NiPtAl2 in P4/mmm, +0.8% uniaxial strain along [001] / SevenNet-l3i5 (machine-learned potential) (remark: doubtful: it relaxed to a cell whose proportions differ from the given one's by over 8%) / volume 13.5 Å³ per atom
V2O5 in P-1, No. 2, +1% uniaxial strain along [100] / PET-OMat-S+D3(BJ) (machine-learned potential) (remark: without LO-TO splitting) / top optical phonon 983 cm⁻¹ [experiment: unstrained V2O5 (Pmmn): highest zone-centre phonon 992 cm⁻¹ (Raman spectroscopy)]
CoPdNi2 in R3m, +2.4% biaxial strain in the (0001) plane, other dimensions held / EAM (force field) (remark: without LO-TO splitting) / top optical phonon 272 cm⁻¹
Ti4C2GeZn in P-6m2, No. 187 / BEEF-vdW / density of states within about 0.2 eV of the Fermi level 0.511 states/eV per atom